Computed values

formula & symmetry & system & method & remark & result & experiment \\
\hline
orthorhombic Ga5PAs2Sb2 & Imm2 & - & r2SCAN & without LO-TO splitting & highest-frequency Γ mode without LO–TO splitting 351 cm⁻¹ & - \\
Al3P2Sb & I-4m2 & +2% biaxial strain in the (001) plane & r2SCAN & - & lattice parameter a 4.116 Å; c-axis lattice parameter 16.75 Å; mass density 3.097 g/cm^3; mean NN distance 2.457 Å; minimum distance from Sb to its nearest neighbors 2.621 Å; maximum first-shell bond length around antimony 2.621 Å & - \\
Zr4Al & I4/m & - & optB88-vdW & - & E_f -0.19 eV per atom & - \\
tetragonal AsTe3 & P4/mmm & - & N12-SX & - & DOS within ~0.2 eV of EF 0.440 states/eV per atom; average Fermi velocity 15.01 10⁵ m/s & - \\
AlTi2N MAX phase & - & -1% biaxial strain in the (0001) plane & r2SCAN & - & lowest optical phonon frequency at Γ (imaginary shown as negative) 108.7 cm⁻¹ & - \\
orthorhombic AlGaNAs & P2221 & -2% biaxial strain in the (010) plane & r2SCAN & - & maximum first-shell bond length around gallium 2.075 Å; perpendicular strain ε⊥ along the (010) normal 2.194 % & - \\
tetragonal Ni4Co4AsP3 & I4mm & - & HSE06 & - & calculated band-gap energy 0.00 eV & - \\
orthorhombic InAl3P2Bi2 & Cmm2 & - & PBEsol & - & calculated band-gap energy 0.00 eV & - \\
Mn5NiSn2N2 & I4/mmm & - & r2SCAN & doubtful: the cell and its end members may not have kept one structure & ΔE_mix vs. Pm-3m Mn3SnN and Pm-3m Ni3SnN -35.74 meV per atom & - \\
orthorhombic La4AsTe3 & Cmmm & - & PET-OMAD-S (machine-learned potential) & without LO-TO splitting & highest-frequency Γ mode without LO–TO splitting 156 cm⁻¹ & - \\
Ni2PtAl3 & Cmmm & - & PBEsol & without LO-TO splitting & highest-frequency Γ mode without LO–TO splitting 360 cm⁻¹ & - \\
monoclinic HfCd2O4 & C2/m & +1.5% biaxial strain in the (001) plane & HSE06 & - & lattice parameter a 11.57 Å; length of lattice vector b 3.358 Å; c-axis lattice parameter 5.651 Å; mass density 7.637 g/cm^3; mean NN distance 2.091 Å; minimum distance from O to its nearest neighbors 2.067 Å & - \\
tetragonal CuMo5 & P4/mmm & - & MACE-MPA-0 (machine-learned potential) & - & atomic volume 15.3 Å³/atom & - \\
orthorhombic Rh2Re & Cmcm & at 7.5 GPa & r2SCAN & - & lattice parameter a 2.683 Å; length of lattice vector b 14.09 Å; c-axis lattice parameter 4.312 Å; mass density 15.97 g/cm^3; mean NN distance 2.644 Å; minimum distance from Rh to its nearest neighbors 2.628 Å & - \\
L12 TiNi3 & Pm-3m & - & r2SCAN & - & atomic volume 11.4 Å³/atom & TiNi3 (P63/mmc): volume = 11.67 Å³/atom (diffraction) \\
rock-salt yttrium monoselenide & - & - & PET-OMAD-S (machine-learned potential) & - & K0 77 GPa & bulk modulus = 82 GPa \\
tetragonal PbCa3S4 & P4/mmm & at 8 GPa & PET-OMAD-S (machine-learned potential) & - & atomic volume 20.9 Å³/atom & - \\
cubic CdSrCs2Cl6 & Fm-3m & - & AK13 & - & calculated minimum direct band gap 5.812 eV & - \\
trigonal PtHfS4 & P-3m1 & - & LDA & - & atomic volume 19.1 Å³/atom & - \\
K3Ta2BiO9 & P-3m1 & +1.5% biaxial strain in the (0001) plane & WC & - & calculated minimum direct band gap 1.685 eV & - \\
tetragonal GaMg2Zr & I4/mmm & on the lattice of ZrIn2Ga & HSE06 & - & DOS within ~0.2 eV of EF 0.821 states/eV per atom; average Fermi velocity 3.824 10⁵ m/s & - \\
SrCaNI & P63mc & - & PBEsol & - & E_f -1.30 eV per atom & - \\
rhombohedral AlInS3 & R3c & -4.5% uniaxial strain along [0001], other dimensions held & HSE06 & - & calculated minimum direct band gap 3.122 eV & - \\
tetragonal InAgCa2Se4 & I-42m & - & PBEsol & - & E_f -1.02 eV per atom & - \\
hexagonal AuAgI2 & P63/mmc & - & PBEsol & without LO-TO splitting & highest-frequency Γ mode without LO–TO splitting 212 cm⁻¹ & - \\
MgHg4Se5 & I-4 & - & HSE06 & - & atomic volume 28.8 Å³/atom & - \\
tetragonal Ru2LaSiAs & I4mm & at 4 GPa & r2SCAN & - & atomic volume 17.7 Å³/atom & - \\
tetragonal PdNi2Si2 & P4/mbm & - & SevenNet-0 (machine-learned potential) & - & lowest optical phonon frequency at Γ (imaginary shown as negative) 51.36 cm⁻¹ & - \\
Mg2C & Fm-3m & -1.5% biaxial strain in the (001) plane & vdW-DF-cx & - & atomic volume 13.4 Å³/atom & - \\
CaMgSeS & Amm2 & -2.4% uniaxial strain along [010] & rSCAN & - & strain energy 3.088 meV per atom; longitudinal stress in uniaxial tension (+) or compression (−) -1.699 GPa & - \\
tetragonal dibarium nitride (Ba2N) & P4/nmm & on the lattice of Ba2O & r2SCAN & - & ρ0λ along c 298.2 10⁻¹⁶ Ω m² & - \\
paramontroseite vanadium dioxide & - & -1.2% biaxial strain in the (010) plane & SevenNet-0 (machine-learned potential) & doubtful: it relaxed to a cell whose proportions differ from the given one's by over 8%; without LO-TO splitting & highest-frequency Γ mode without LO–TO splitting 726 cm⁻¹ & unstrained VO2 (low-temperature phase, P21/c): highest zone-centre phonon = 710 cm⁻¹ (infrared-active, E perpendicular to a_m, infrared spectroscopy) \\